Simulation summary

trigonal AlB$_2$P$_2$Sb(11$\bar{2}$0) (space group P3m1, trigonal), thickness t = 7.2 Å
functional: PBE+D3(BJ)
ionization potential (IP): 4.89 eV

CuSe, thin (110)-oriented layer, approx. thickness 8 Å, Te instead of the outermost Se
functional: LDA
density of electronic states g(E) within roughly 0.2 eV on either side of the Fermi level: 0.898 states/eV per atom

rhombohedral InGaO$_3$(0001) (space group R$\bar{3}$, rhombohedral), thickness t = 18.8 Å
functional: revPBE
ionization potential (IP): 6.00 eV

zinc-blende GaP (space group F-43m), (110) surface, 9.6 Å film
functional: PBEsol+D3(BJ)
ionization potential (IP): 5.32 eV
expt.: ionisation energy = 6.01 eV ((110) face)

trigonal TaMoSe$_4$ (space group P$\bar{3}$m1, trigonal), substitutional Cl on the Se site (site 2 of 4), 1/24 substitution
functional: r²SCAN+D3(BJ)
length of lattice vector a: 3.369 angstrom
unit-cell parameter c: 25.86 angstrom
average distance from the dopant site to its 3 nearest neighbors: 2.534 angstrom
relative change in volume per atom: -0.585 %

Ge
functional: AM05
density of electronic states g(E) within roughly 0.4 eV on either side of the Fermi level: 0.039 states/eV per atom

trigonal Ge$_2$SbAuTe$_5$ (space group P3m1, trigonal)
functional: PBE
volume: 27.9 Å3/atom

monoclinic SnGeSiN$_4$ (space group Cc, monoclinic), substitutional In on the Sn site, 1/4 substitution
functional: TPSS
total spin magnetic moment of the cell: 0.999 Bohr magnetons
max. atomic spin moment m$_s$: 0.141 Bohr magnetons

Al2PAs (space group R3m), (11-20) surface, 3.9 Å film
functional: PBE
conduction band minimum below the vacuum level: 3.87 eV

Cu4TiP2As2 (space group P4/mmm), Ge substituting for P (4-fold site), 1 in 8
functional: PBEsol
density of electronic states g(E) within roughly 0.4 eV on either side of the Fermi level: 0.542 states/eV per atom

HP3-SiS$_2$(110), thickness t = 6.0 Å
functional: HSE06@PBE
calculated smallest direct gap: 3.370 eV

rhombohedral MgZnSn$_2$O$_6$ (space group R3, rhombohedral), substitutional Al on the Zn site, 1/4 substitution
functional: PBEsol+D3
calculated largest energy gap near the Fermi level: 1.632 eV
calculated gap between the highest occupied and lowest unoccupied levels: 0.000 eV

Co, thin (0001)-oriented layer, approx. thickness 10 Å, Cu instead of the outermost Co
functional: PBE
work function Φ: 4.94 eV

SnZnMgGeO6 (space group R3, #146), In_Zn, 1 in every 4 substituted
functional: AM05
remark: doubtful: it includes the strain energy of another functional's geometry
ΔE$_{sub}$: 1.20 eV

rhombohedral CaGeSi(11$\bar{2}$0) (space group R3m, rhombohedral), thickness t = 9.8 Å
functional: PBE
surface energy σ: 0.87 J/m2

orthorhombic Ga$_4$AlP$_5$ (space group Imm2, orthorhombic), substitutional C on the P site (next to 4 Ga), dopant: C, 10%
functional: PBE
calculated largest energy gap near the Fermi level: 1.565 eV
calculated gap between the highest occupied and lowest unoccupied levels: 0.000 eV

orthorhombic GeSiO$_4$ (space group Cmmm, orthorhombic)
functional: HSE06@PBE
calculated smallest direct gap: 5.062 eV

orthorhombic SnSiO$_4$(010) (space group Cmmm, orthorhombic), thickness t = 6.4 Å
functional: HSE06@PBE
conduction band minimum below the vacuum level: 5.37 eV

calcite-type FeBO$_3$, neutral B monovacancy, supercell size: 40 atoms
functional: PBEsol
total spin magnetic moment of the cell: 2.998 Bohr magnetons
max. atomic spin moment m$_s$: 3.776 Bohr magnetons

Li2IrReO6 (space group R-3)
functional: PBEsol
remark: doubtful: it includes the strain energy of another functional's geometry
enthalpy of formation: -1.56 eV atom⁻¹

Li2TaNbO6 (space group R3)
functional: r2SCAN
elastic stiffness constant C$_{44}$: 75.52 GPa
isotropic Poisson ratio (VRH): 0.238
isotropic aggregate V$_P$: 6.179 km/s
isotropic aggregate V$_S$: 3.624 km/s
Debye temperature from elastic wave velocities: 545.5 K

tetragonal ZrTiN$_2$(110) (space group P4/mmm, tetragonal), thickness t = 8.9 Å
functional: PBE
work function Φ: 2.30 eV

LaYO3 (space group P3m1), (11-20) surface, 3.8 Å film
functional: PBEsol
mean distance to the closest neighbouring atom: 2.160 angstrom
extent of the slab's atomic coordinates along the surface normal: 2.421 angstrom
shortest interatomic contact: 2.121 angstrom

monoclinic GeSi$_2$N$_4$ (space group P2$_1$/m, monoclinic), neutral N self-interstitial, pure-element reservoirs, 28-atom supercell
functional: SevenNet-0+D3(BJ) (machine-learned potential)
defect formation energy: 3.66 eV